compound & symmetry & case & functional & result & expt. \\
\hline
Al7Ga2P3As6 & Cm, No. 8 & -4.5% strain along the [100] axis, no transverse cell relaxation & DFT-LDA & computed smallest direct gap 1.524 eV & - \\
Ca3Ru2O7 & I4/mmm, No. 139 & - & DFT (PBE) & density of states within about 0.4 eV of the Fermi level 0.371 states/eV per atom; spin polarisation near the Fermi level -30.27 %; largest spin moment on one atom 1.063 μB & Ca3Ru2O7 (orthorhombic bilayer Ruddlesden-Popper, Cmc21): ordered moment 1.95 μB (single crystal, for Ru, vibrating sample magnetometry) \\
ZnO & - & sheared by +1.5% between the [11-20] and [0001] axes & Tersoff (force field) & energy relative to the unstrained cell 0.357 meV/atom; shear stress 0.642 GPa & - \\
B2 ScAl & - & -1.5% biaxial strain parallel to (001) & DFT (PBEsol) & volume 19 Å³/atom & - \\